DFT results

With r²SCAN+rVV10, we obtain for the (100) surface plane of cesium copper fluoride CsCuF3 (space group P4/mbm, #127) (9.7 Å film) an E_surf of 0.44 J m-2. With DFT (PBEsol), we obtain for the Nb-Pd compound NbPd4 (space group I4/m, #87) a density of states within about 0.4 eV of the Fermi energy of 0.790 states/eV per atom. With HSE06 hybrid DFT, we obtain for a sheet of Sn5Ge3O8 (space group Pmm2, #25) (1 layer) a calculated E_g (direct) of 1.981 eV. Calculations on the (100) surface of ScCo4Sn2Ge4 (space group I-42m) (9.7 Å film) with DFT-LDA yield a density of states within about 0.2 eV of the Fermi energy of 0.653 states/eV per atom. With MACE-MPA-0 (machine-learned potential), we obtain for Mn substituting for Si in Ni3Si (space group Pm-3m) (1 in 8) a ΔE_sub of 1.33 eV. Calculations on the (010) surface plane of dimanganese boride (Mn2B) (space group Fddd, #70) (3.5 Å film) with DFT (PBEsol) (remark: doubtful) yield a density of states within about 0.2 eV of the Fermi energy of 0.870 states/eV per atom, a degree of spin polarisation around E_F of 6.83 % and a maximum local spin moment of 2.830 μB. Calculations on Sn substituting for In (7-fold site) in Sr3Au2In7 (space group C2/m) (1 in 21) with r2SCAN meta-GGA yield a ΔE_sub of 0.10 eV. With r2SCAN meta-GGA, we obtain for Ir substituting for Nb in monoclinic AlNbO4 (space group C2/m) (16.7% Ir) (remark: doubtful: differences from other cells or methods may come from unequal k-meshes, smearings or other settings) a maximum local spin moment of 0.812 μB. Calculations on the Ta-Ti-In compound Ta5TiIn2 (space group I4/mmm, #139) with HSE06 hybrid DFT yield a density of states within about 0.4 eV of the Fermi energy of 0.505 states/eV per atom and an energy relative to the composition-weighted average of Ti3In and Ta3In in their P4/mmm forms of 60.26 meV atom⁻¹. Calculations on a neutral Au vacancy (next to 2 Si) in Ba2Au3Si (space group Pmm2) (24-atom cell, from the pure elements) with r2SCAN meta-GGA yield a defect formation enthalpy ΔH_f of 1.64 eV. Calculations on a neutral Mg vacancy (site 2 of 2) in MgZnO2 (space group P-421m) (32-atom cell) with HSE06 hybrid DFT yield a calculated electronic gap between occupied and empty levels of 1.668 eV, a total spin magnetic moment of the cell of 2 μB and a maximum local spin moment of 0.473 μB. Calculations on the Ba-Ca-Pt-Al compound Ba2CaPt7Al2 (space group R-3m, #166) with HSE06 hybrid DFT yield a density of states within about 0.4 eV of the Fermi energy of 0.290 states/eV per atom. With r²SCAN+rVV10, we obtain for Te substituting for I in Na2TcI6 (space group R-3) (1 in 24) a lattice parameter along the a axis of 7.538 angstrom, a c of 18.66 angstrom, an average distance from the impurity site to the 3 nearest atoms of 3.149 angstrom and an atomic volume change ΔΩ/Ω_0 of -0.056 %. With r²SCAN+D3(BJ), we obtain for Mo incorporated on the W sublattice (site 1 of 3) in TaW3Se7Te (space group P3m1, #156) (8.33% Mo) a lattice parameter along the a axis of 3.355 angstrom, a c of 26.39 angstrom, an average distance from the impurity site to the 6 nearest atoms of 2.541 angstrom and an atomic volume change ΔΩ/Ω_0 of -0.035 %. With optB88-vdW, we obtain for a sheet of vanadium diselenide (VSe2) (space group P-6m2, #187) (2 layers) (remark: doubtful) a vacuum work function of 5.58 eV. In the lab, VSe2 (P-3m1) shows a work function of 5 eV (film, 1 layer, 300 K, synchrotron photoemission). With r2SCAN meta-GGA, we obtain for a neutral interstitial H atom in Sr-La-Ag-Al compound SrLa2Ag2Al7 (space group C2/m, #12) (36-atom cell, from the pure elements) a defect formation enthalpy ΔH_f of 0.06 eV. Calculations on the (101) surface of Fe4CoAl (space group P4/mmm) (10.7 Å film) with r2SCAN meta-GGA yield a density of states within about 0.2 eV of the Fermi energy of 0.546 states/eV per atom, a degree of spin polarisation around E_F of -46.63 % and a maximum local spin moment of 3.154 μB. With HSE06 hybrid DFT, we obtain for Br incorporated on the O sublattice (2-fold site) in magnesium metavanadate (MgV2O6) (space group C2/m, #12) (1 in 36) a total spin magnetic moment of the cell of 1 μB and a maximum local spin moment of 0.749 μB. With PBEsol+DMFT, we obtain for the Sc-Ni-Al compound Sc2NiAl8 (space group P4/mmm, #123) a maximum dynamically screened moment of a d shell in the paramagnetic state of 0.014 μB and a maximum short-time (τ = 0) d-shell moment of 0.946 μB. With r2SCAN meta-GGA, we obtain for the (100) surface of YFePdSi2 (space group I-4m2) (9.9 Å film) (remark: doubtful) a vacuum work function of 4.15 eV. With r2SCAN meta-GGA, we obtain for a neutral vacancy on the Al sublattice (site 1 of 2) in AlB2N3 (space group Pm, #6) (48-atom cell, from the pure elements) (remark: doubtful) a defect formation enthalpy ΔH_f of 7.17 eV. With HSE06 hybrid DFT, we obtain for the (100) surface plane of Mg-Au-Zn compound MgAuZn2 (space group I-4m2, #119) (10.1 Å film) (remark: doubtful: it includes the strain energy of another functional's geometry) an E_surf of 0.96 J m-2. With PET-MAD-S 1.6 (machine-learned potential), we obtain for the (11-20) surface of YScAu2Ge2 (space group P3m1) (8.7 Å film) an E_surf of 1.31 J m-2. Calculations on Zn substituting for Mg in Mg3La3Au2In (space group P31m) (1 in 9) with HISS yield a density of states within about 0.4 eV of the Fermi energy of 0.599 states/eV per atom.